tetragonal Cd1 Ge1 Li2 Se4 (I-42m) was studied in DFT-r2SCAN (remark: without LO-TO splitting), where its highest Γ-point phonon frequency equals 356 cm^-1. Within PET-OMAD-S+D3(BJ) (machine-learned potential), beta-InSe (P6<sub>3</sub>/mmc) (-4.5% biaxial strain in the (0001) plane) is found to have a cell volume per atom of 25.7 Å³/atom. Within PET-OMAD-S (machine-learned potential), trigonal As1 Mg2 P1 Zn1 (P3m1) is found to have a G<sub>VRH</sub> of 31.38 GPa, a Hill Young's modulus E<sub>H</sub> of 81.03 GPa, an elastic modulus C<sub>11</sub> of 121.6 GPa, an elastic modulus C<sub>12</sub> of 51.53 GPa, an elastic modulus C<sub>13</sub> of 35.12 GPa and an elastic modulus C<sub>33</sub> of 101.3 GPa. Within DFT-PBEsol, tetragonal O2 Pb1 Zn1 (P4/nmm) is found to have a unit cell dimension a of 3.981 Å, a unit cell dimension c of 8.924 Å, a mass per unit volume of 7.154 g/cm3, an average nearest-neighbour interatomic distance of 2.164 Å, a minimum first-shell distance around Pb of 2.318 Å and a distance from lead to the furthest atom in its first coordination sphere of 2.318 Å. monoclinic Bi2 Ge2 Te5 (Cm) was studied in optB88-vdW, where its lowest zone-center optical phonon frequency (negative if imaginary) equals -56.95 cm^-1. monoclinic ordered WNbSe<sub>3.5</sub>Te<sub>0.5</sub> (Pm) was studied in PBE+D3(BJ), where its formation enthalpy equals -0.64 eV atom⁻¹. rhombohedral Bi1 C3 In1 N6 (R3c) was studied in DFT (LDA), where its electron effective mass equals 1.27 m₀. hexagonal In1 Mo3 S3 (P6<sub>3</sub>/m) was studied in PET-OMAD-S (machine-learned potential), where its formation enthalpy equals -0.56 eV atom⁻¹. Within DFT-PBE, orthorhombic Ir2 O8 Ru1 W1 (Cmmm) (+0.5% biaxial strain in the (010) plane) is found to have a distance from iridium to the furthest atom in its first coordination sphere of 2.037 Å and a strain perpendicular to the (010) plane of -0.253 %. hexagonal ordered Si<sub>0.5</sub>Sn<sub>0.5</sub> (P6<sub>3</sub>/mmc) was studied in revTPSS, where its mean density of states in a window of roughly ±0.2 eV centred on E<sub>F</sub> equals 0.542 states/eV per atom and its mean carrier speed at the Fermi energy equals 9.935 10⁵ m/s. orthorhombic O5 Sb1 W1 (Pnma) was studied in SevenNet-l3i5 (machine-learned potential), where its cell volume per atom equals 17.7 Å³/atom. Within DFT-PBE, tetragonal Au2 Zr1 (I4/mmm) (on the lattice of TiAu2) is found to have a mean density of states in a window of roughly ±0.2 eV centred on E<sub>F</sub> of 0.465 states/eV per atom and a mean carrier speed at the Fermi energy of 2.528 10⁵ m/s. Within DFT-HSE06, tetragonal ordered ZnSe<sub>0.5</sub>S<sub>0.5</sub> (P-4m2) is found to have a theoretical E<sub>g</sub>^dir of 2.860 eV. Within DFT-PBE, cubic ordered Cd<sub>0.5</sub>Zn<sub>0.5</sub>Ga<sub>2</sub>O<sub>4</sub> (F-43m) (remark: doubtful) is found to have a directional harmonic mean hole mass ⟨1/m<sub>h</sub>*⟩⁻¹ of 2.099 m₀. monoclinic Hf2 O8 Ti1 V1 (Cm) (+2.4% biaxial strain in the (001) plane) was studied in DFT-PBEsol, where its unit cell dimension a equals 13.07 Å, its b lattice parameter equals 3.946 Å, its unit cell dimension c equals 6.592 Å, its mass per unit volume equals 5.979 g/cm3, its average nearest-neighbour interatomic distance equals 1.893 Å and its minimum first-shell distance around V equals 1.665 Å. hexagonal ordered In<sub>0.5</sub>Ga<sub>0.5</sub>Se (P6<sub>3</sub>mc) was studied in SevenNet-l3i5+D3(BJ) (machine-learned potential), where its cell volume per atom equals 27.0 Å³/atom. Within DFT-PBE, Li2HfMoO6 (C2) (-1.6% biaxial strain in the (010) plane) is found to have an energy difference ΔE with respect to the unstrained lattice of 2.840 meV/atom and a mean biaxial stress (tension positive) of -2.012 GPa. monoclinic ordered Ta<sub>0.5</sub>Nb<sub>0.5</sub>N (Pm) (-2% uniaxial strain along [100]) was studied in DFT-r2SCAN, where its distance from niobium to the furthest atom in its first coordination sphere equals 2.185 Å and its avg. transverse strain ε<sub>T</sub> equals 0.524 %. A 2D form of Se4 Sn1 Zr1 was studied in DFT-r2SCAN, where its unit cell dimension a equals 3.815 Å, its b lattice parameter equals 6.704 Å, its average nearest-neighbour interatomic distance equals 2.695 Å, its z<sub>max</sub> − z<sub>min</sub> of the atomic positions equals 3.147 Å, its minimum first-shell distance around Zr equals 2.693 Å and its distance from zirconium to the furthest atom in its first coordination sphere equals 2.752 Å. Within DFT-PBE, HfSe2O6 (P21/c) is found to have a formation enthalpy of -1.68 eV atom⁻¹. Within PET-OMat-S (machine-learned potential), hexagonal Cr1 N2 Ta1 (P-6m2) (remark: not the ground state) is found to have a G<sub>VRH</sub> of 172.4 GPa, a Hill Young's modulus E<sub>H</sub> of 425.3 GPa, an elastic modulus C<sub>11</sub> of 501.0 GPa, an elastic modulus C<sub>12</sub> of 161.8 GPa, an elastic modulus C<sub>13</sub> of 90.40 GPa and an elastic modulus C<sub>33</sub> of 718.1 GPa. tetragonal ordered Mg<sub>0.25</sub>Cd<sub>0.25</sub>Zn<sub>0.5</sub>O (P4mm) was studied in rev-vdW-DF2, where its mean density of states in a window of roughly ±0.2 eV centred on E<sub>F</sub> equals 0.063 states/eV per atom. Within DFT (LDA), monoclinic Al1 Ga1 In1 Sb3 (Cm) is found to have a formation enthalpy of -0.13 eV atom⁻¹. trigonal Al1 Cu1 O2 (P3m1) was studied in SevenNet-0 (machine-learned potential) (remark: without LO-TO splitting), where its highest Γ-point phonon frequency equals 818 cm^-1. In experiments on Al1 Cu1 O2 (delafossite, R-3m), the highest zone-centre phonon is 767 cm⁻¹ (powder, Raman spectroscopy).